Computed values

ferroelectric LiTaO<sub>3</sub> by DFT-PBEsol → calculated smallest direct gap 3.831 eV [experimental value: smallest direct gap = 4.9 eV (298 K)]
CsCd<sub>4</sub>P<sub>3</sub> (space group #166) by PBE+D3(BJ) (remark: doubtful: the gap is so narrow that the bands may be crossed or inverted) → calculated smallest direct gap 0.023 eV
GeS (space group #160), (11-20)-oriented surface, slab thickness = 3.8 Å by HSEsol (remark: doubtful: the cells may differ in a second way, such as a distortion that only some of them made, so their differences needn't come from the stated change) → calculated smallest direct gap 2.192 eV [experimental value: bulk GeS (Pnma): smallest direct gap = 1.6 eV (single crystal, room-temperature absorption)]
InGaN<sub>2</sub> (space group #8) by HSE06@PBE → calculated smallest direct gap 1.517 eV [experimental value: In0.5Ga0.5N (alloy, wurtzite, P63mc): band gap = 1.75 eV (film, 295 K, optical absorption)]
PbGeCSi (space group #160), (11-20)-oriented surface, slab thickness = 3.8 Å by DFT-PBEsol → calculated smallest direct gap 0.826 eV
Mg6SiGe2 (space group Immm), (001) surface, 13.5 Å film by DFT-PBE → calculated smallest direct gap 0.545 eV
rock-salt ScN (space group Fm-3m), (001) surface, 6.8 Å film by LAK → calculated smallest direct gap 0.763 eV [experimental value: bulk ScN (rock-salt, Fm-3m): smallest direct gap = 2.1 eV]
Cd<sub>2</sub>ZnTe<sub>3</sub> (space group #44), (100)-oriented surface, slab thickness = 6.7 Å by HSE06@PBE → calculated smallest direct gap 2.287 eV